Formula; Space group; Case; observed; Theory; Remark; Result
Zr₄WC₅; R-3m; -; -; DFT-PBE; -; DOS near EF (about ±0.2 eV) 0.235 states/eV per atom
Ba2OCl2; Cmmm; -; -; DFT-PBE; -; static εr 13.0
Cr₄OTe₃Cl₄; Pmm2; -; -; HSEsol; -; maximum spin magnetic moment on a single atom 3.600 μB
InAl₂As₃; C222; -0.8% strain applied along the [010] axis; -; DFT-PBEsol; -; "d_max from Al to its first coordination shell 2.481 Å; average strain perpendicular to the loading direction 0.279 %"
ordered Hg₀.₂Cd₀.₈S; R3m; -; -; PET-OMat-S (machine-learned potential); -; K0 53 GPa
Ge5SiN8; Pm; -1% uniaxial strain along [001]; -; HSE06@PBE; -; calculated minimum direct band gap 3.788 eV
Ge₂Sb₂Te₅; Cm; +1% strain applied along the [001] axis; -; DFT-PBE; -; cell volume per atom 32.4 Å³ per atom
ordered Zr₀.₅Ti₀.₅O₂; C2/m; biaxially strained by -0.75% in the (010) plane; unstrained Zr0.5Ti0.5O2 (alloy, Pbcn): band gap = 3.65 eV (diffuse reflectance at room temperature); HSE03; -; calculated minimum direct band gap 4.847 eV
K₆Mn₇O₁₄; R-3; -; -; PBE+U; -; maximum spin magnetic moment on a single atom 3.950 μB
SnSi₄C; P3m1; -; -; rev-vdW-DF2; doubtful: it includes the strain energy of another functional's geometry; E_f 0.46 eV atom⁻¹
Pb₂BiTaO₆; P4/mmm; under an applied pressure of 3 GPa; -; DFT-PBE; -; volumetric change -2.512 %
WNbCN; P-6m2; -; -; PET-OMAD-S (machine-learned potential); -; cell volume per atom 12.1 Å³ per atom
BN; -; 2D sheet, biaxial strain ε∥ = +0.75%; -; MACE-MPA-0 (machine-learned potential); -; lowest zone-center optical phonon frequency (negative if imaginary) 541.1 cm^-1
FeMnPdNi; Pmmm; uniaxially strained by +2% along [010], zero transverse strain; -; DFT-PBE; -; magnetization M 1.89 μB/atom
Sr2CdGeO5; Pmm2; -; -; DFT-PBE; -; E_f -1.86 eV atom⁻¹
geikielite (MgTiO₃); R-3; biaxially strained by -1% in the (0001) plane; unstrained MgTiO3 (R-3): volume = 10.25 Å³/atom (diffraction); DFT-PBE; -; cell volume per atom 10.4 Å³ per atom
KTiS₂; R-3m; -; -; SCAN; -; "DOS near EF (about ±0.2 eV) 0.323 states/eV per atom; Fermi-surface average of vF 2.404 10⁵ m/s; electron spin polarization in an energy window around EF 98.53 %; maximum spin magnetic moment on a single atom 0.743 μB"
ordered Cd₀.₅Zn₀.₅F₂; -; 2D sheet; -; hybrid DFT (HSE06); -; electron affinity 4.15 eV
Mo₃IrO₈; R-3; (0001) biaxial strain, ε∥ = -2.4%, ε⊥ = 0; -; DFT-PBE; -; "DOS near EF (about ±0.4 eV) 0.374 states/eV per atom; electron spin polarization in an energy window around EF 37.40 %; maximum spin magnetic moment on a single atom 0.837 μB; half-trace of the in-plane stress tensor (compression negative) -16.94 GPa"
fcc Ni; -; spin-polarized, FM; Ni (Fm-3m): saturation moment per atom = 0.604 μB (extrapolated to 0 K); DFT-PBE; -; magnetization M 0.66 μB/atom
tetragonal BaTiO3; P4mm; +2.4% biaxial strain in the (100) plane; unstrained BaTiO3 (P4mm): smallest direct gap = 3.05 eV (298 K, optical absorption); HSEsol; -; calculated minimum direct band gap 3.719 eV
YbMg₂Bi₂; P-3m1; (0001) biaxial strain, ε∥ = +2.4%, ε⊥ = 0; -; DFT-PBE; without LO-TO splitting; highest Γ-point phonon frequency 209 cm^-1
Ba₂TiSnO₆; P4/mmm; under an applied pressure of 3 GPa; -; DFT (r2SCAN); doubtful; harmonic average of the effective mass of holes over crystal directions 1.446 m_0
NbZr₃O₈; R-3m; under an applied pressure of 5 GPa; -; SevenNet-0 (machine-learned potential); -; cell volume per atom 11.0 Å³ per atom
Ti₃Hf₂C₂N₃; R3m; biaxially strained by +2.4% in the (0001) plane; -; DFT-PBE; -; "DOS near EF (about ±0.2 eV) 0.299 states/eV per atom; E(ε) − E(0) 20.34 meV per atom; half-trace of the in-plane stress tensor (compression negative) 12.33 GPa"
hexagonal GeO₂; -; -; band gap = 6.6 eV (hexagonal, quartz type); HSE06@PBE; -; calculated VBM–CBM gap 5.29 eV
Sr2In3As3; P4mm; -; -; PET-OMat-S (machine-learned potential); -; lowest zone-center optical phonon frequency (negative if imaginary) 43.43 cm^-1
Sr₂ZrFeO₆; Fm-3m; -; -; DFT-PBE; -; calculated VBM–CBM gap 0.00 eV
Li₃As; P6₃/mmc; with the lattice vectors of Li₃Sb; -; SCAN; -; calculated minimum direct band gap 1.500 eV
AgI; Fm-3m; -; AgI (P6mm): volume = 34.45 Å³/atom (diffraction); GFN1-xTB (tight binding); -; cell volume per atom 28.9 Å³ per atom
vacancy-ordered double perovskite Cs₂PbCl₆; -; +1.5% strain applied along the [111] axis; -; DFT-PBE; -; CBM effective mass 0.64 m_0
TbYAl₄; P6/mmm; biaxially strained by -1.2% in the (11-20) plane; -; DFT-PBEsol; -; "DOS near EF (about ±0.2 eV) 1.542 states/eV per atom; electron spin polarization in an energy window around EF -73.21 %; maximum spin magnetic moment on a single atom 5.968 μB; E(ε) − E(0) 2.275 meV per atom; half-trace of the in-plane stress tensor (compression negative) -2.033 GPa"